When InAl5P6 (indium aluminum phosphide) in C222, #21 is calculated with GFN1-xTB (tight binding), the K0 is 70 GPa.

When the Ru-Co-Ni compound Ru5CoNi2 in I4/mmm, #139 is calculated with PET-OMat-S (machine-learned potential), the K0 is 251 GPa.

We ran r²SCAN on the Pd-Au-Cu compound Pd6AuCu in P4/mmm, #123 and found that its K0 is 178 GPa.

When HfV2N2 (hafnium vanadium nitride) in Immm, #71 is calculated with GGA-PBEsol, the K0 is 244 GPa.

We ran GFN1-xTB (tight binding) on face-centered cubic titanium and found that its K0 is 152 GPa. As measured, Ti (P63/mmc) has a bulk modulus of 107.7 GPa (293 K).

We ran rVV10 on NbWS2Se2 in P-3m1, #164 and found that its K0 is 54 GPa.

We ran r²SCAN on NbSi2 (niobium disilicide) in P6/mmm, #191 and found that its K0 is 164 GPa. Experiment gives NbSi2 (P6222) a bulk modulus of 191.5 GPa (single crystal, resonant ultrasound spectroscopy).

We ran HSE on pyrite-type iridium(IV) selenide and found that its K0 is 156 GPa.